{"formula": "LaYRu2Co2B4", "sg": "C222", "case": "+1.5% uniaxial strain along [100]", "xc": "r2SCAN meta-GGA", "a-axis lattice constant [Å]": 5.411, "length of lattice vector b [Å]": 9.746, "cell parameter along the c axis [Å]": 5.322, "mass per unit volume [g/cm^3]": 6.994, "⟨d_NN⟩ [Å]": 2.260, "minimum distance from Co to its nearest neighbors [Å]": 2.054}
{"formula": "BaSr2CaTe4", "sg": "P2/m", "case": "-0.5% biaxial strain in the (100) plane", "xc": "r2SCAN meta-GGA", "a-axis lattice constant [Å]": 8.264, "length of lattice vector b [Å]": 4.732, "cell parameter along the c axis [Å]": 8.202, "mass per unit volume [g/cm^3]": 4.734, "⟨d_NN⟩ [Å]": 3.328, "minimum distance from Te to its nearest neighbors [Å]": 3.298}
{"formula": "tetragonal rutile SnO2", "case": "+0.8% [110] uniaxial strain", "xc": "HSE06 hybrid DFT", "a-axis lattice constant [Å]": 4.777, "cell parameter along the c axis [Å]": 3.179, "mass per unit volume [g/cm^3]": 6.901, "⟨d_NN⟩ [Å]": 2.059, "minimum distance from O to its nearest neighbors [Å]": 2.056, "first-shell O bond distance (max.) [Å]": 2.075, "experiment": "unstrained SnO2 (cassiterite, P42/mnm): density 6.99 g/cm³ (pure material); unstrained SnO2 (rutile, P42/mnm): a = 4.737, c = 3.186 Å (diffraction)"}
{"formula": "Li2AgAsS4", "sg": "I-42m", "xc": "r2SCAN meta-GGA", "a-axis lattice constant [Å]": 5.655, "cell parameter along the c axis [Å]": 10.43, "mass per unit volume [g/cm^3]": 3.236, "⟨d_NN⟩ [Å]": 2.289, "minimum distance from As to its nearest neighbors [Å]": 2.184, "first-shell As bond distance (max.) [Å]": 2.184}